{"formula": "trigonal Ga₃AsBi₂", "sg": "P3m1", "xc": "HSE06", "theoretical VBM–CBM gap [eV]": 0.00}
{"formula": "monoclinic Cu₅In", "sg": "C2/m", "case": "-3% biaxial strain in the (001) plane", "xc": "r2SCAN+SOC", "theoretical VBM–CBM gap [eV]": 0.00}
{"formula": "monoclinic K₂AcScSe₄", "sg": "P2/m", "xc": "r2SCAN+SOC", "theoretical VBM–CBM gap [eV]": 1.93}
{"formula": "tetragonal Ca₂MgNBi", "sg": "P4/mmm", "xc": "vdW-DF", "theoretical VBM–CBM gap [eV]": 0.00}
{"formula": "monoclinic GaAlO₃", "sg": "P2₁/m", "xc": "r2SCANh", "theoretical VBM–CBM gap [eV]": 5.10, "experiment": "GaAlO3 (alloy, R-3c): band gap 6.45 eV (film, XPS energy-loss onset)"}
{"formula": "K2PtCl6-type rubidium hexachlorotitanate", "xc": "MS1", "theoretical VBM–CBM gap [eV]": 2.73}
{"formula": "CaAl2Te2Se2", "sg": "Pnc2", "case": "on the lattice of SrAl2Te2Se2", "xc": "LDA", "theoretical VBM–CBM gap [eV]": 1.89}
{"formula": "cubic Ba₂ZrTiO₆", "sg": "Fm3̄m", "case": "+1.5% uniaxial strain along [111], other dimensions held", "xc": "r2SCAN0+SOC", "theoretical VBM–CBM gap [eV]": 4.84, "experiment": "unstrained Ba2ZrTiO6 (alloy, Pm-3m): band gap 3.3 eV (diffuse reflectance)"}
{"formula": "Gd2In", "sg": "P63/mmc", "xc": "LDA", "theoretical VBM–CBM gap [eV]": 0.00}
{"formula": "tetragonal HfAu", "sg": "P4/nmm", "case": "on the lattice of TaAu", "xc": "WC", "theoretical VBM–CBM gap [eV]": 0.00}
{"formula": "monoclinic indium(III) telluride (In₂Te₃)", "sg": "P2₁/m", "xc": "HSE06", "theoretical VBM–CBM gap [eV]": 0.89, "experiment": "In2Te3 (high-temperature, sphalerite, F-43m): band gap 1.04 eV (298 K)"}
{"formula": "cubic Zr₃AuN", "sg": "Pm3̄m", "xc": "WC", "theoretical VBM–CBM gap [eV]": 0.00}
{"formula": "orthorhombic CaMgS₂", "sg": "Cmcm", "xc": "LDA", "theoretical VBM–CBM gap [eV]": 2.74}
{"formula": "alpha-SnS", "sg": "Pnma", "xc": "BLYP", "remark": "doubtful: it relaxed to a cell whose proportions differ from the given one's by over 8%", "theoretical VBM–CBM gap [eV]": 1.60, "experiment": "band gap 1.01 eV (powder, diffuse reflectance spectroscopy)"}
{"formula": "trigonal AsSeCl", "sg": "P3m1", "case": "at 2 GPa", "xc": "SG4", "theoretical VBM–CBM gap [eV]": 1.00}
{"formula": "orthorhombic TiSi₃C₄", "sg": "Pmm2", "xc": "HSE06", "theoretical VBM–CBM gap [eV]": 2.17}
{"formula": "monoclinic C₂H₆Zn", "sg": "P2₁/c", "case": "at 0.5 GPa", "xc": "HSE06+D3", "theoretical VBM–CBM gap [eV]": 5.55}
{"formula": "tetragonal TiCuSiP", "sg": "P4/nmm", "xc": "PBEsol+DMFT", "theoretical VBM–CBM gap [eV]": 0.00}
{"formula": "trigonal InAl₃SbAs₃", "sg": "P3m1", "case": "-3% biaxial strain in the (10-10) plane", "xc": "r2SCAN+SOC", "theoretical VBM–CBM gap [eV]": 0.65}
{"formula": "tetragonal MgAg₂TiSe₄", "sg": "I4̄", "xc": "HSE06", "theoretical VBM–CBM gap [eV]": 2.09}
{"formula": "rhombohedral Ti₄Ru", "sg": "R3̄m", "xc": "WC", "theoretical VBM–CBM gap [eV]": 0.00}
{"formula": "trigonal NaZr₂N₃", "sg": "P3̄m1", "xc": "SOGGA", "theoretical VBM–CBM gap [eV]": 1.78}
{"formula": "tetragonal Sr₂CuO₄", "sg": "I4/mmm", "case": "at 8 GPa", "xc": "HSE06", "theoretical VBM–CBM gap [eV]": 0.00}
{"formula": "Ba2SrWO6", "sg": "Fm-3m", "xc": "r²SCAN", "theoretical VBM–CBM gap [eV]": 3.26}
{"formula": "tetragonal LiSc₂AuO₂Te₂", "sg": "P4̄m2", "xc": "HSE06", "theoretical VBM–CBM gap [eV]": 0.54}
{"formula": "tetragonal CaLaPrZn", "sg": "I4/mmm", "xc": "HISS", "theoretical VBM–CBM gap [eV]": 0.00}
{"formula": "Mg3Zn3S2TeSe3", "sg": "Cm", "xc": "PBEsol", "theoretical VBM–CBM gap [eV]": 1.22}
{"formula": "monoclinic YWO₄", "sg": "C2/c", "xc": "HSE06", "remark": "doubtful: a missing or small moment may come from starting with too little spin, or none", "theoretical VBM–CBM gap [eV]": 0.00}
{"formula": "NbTiMo2Si4", "sg": "Pm", "xc": "HSE06", "theoretical VBM–CBM gap [eV]": 0.00}
{"formula": "orthorhombic Hg₄ZnS₂Se₃", "sg": "Imm2", "xc": "HSE06", "theoretical VBM–CBM gap [eV]": 0.38}
{"formula": "ScInCdSe3", "sg": "Cmcm", "xc": "r2SCAN0", "remark": "doubtful: this method may have relaxed the cell to another structure than the given one", "theoretical VBM–CBM gap [eV]": 2.58}
{"formula": "Ba2CuAgCd2S5", "sg": "Cm", "case": "+1.5% biaxial strain in the (001) plane", "xc": "TASK", "theoretical VBM–CBM gap [eV]": 1.84}